With HSE06, we obtain for K8Sb2Se in P3m1 a calculated band-gap energy of 0.9 eV. Calculations on CaMgTe2 in R-3m with r²SCANh yield a calculated band-gap energy of 2.7 eV. Calculations on SrCuSeF in P4/nmm with r²SCAN yield a calculated band-gap energy of 1.8 eV. In the lab, SrCuSeF (P4/nmm) shows an optical gap of 2.8 eV (at an unstated temperature, by optical transmission, on a film). With QSGW, we obtain for PdSeS in P2_12_12_1 a calculated band-gap energy of 0.6 eV. When PdSeS (alloy, Pbca) is measured, the band gap is 0.65 eV.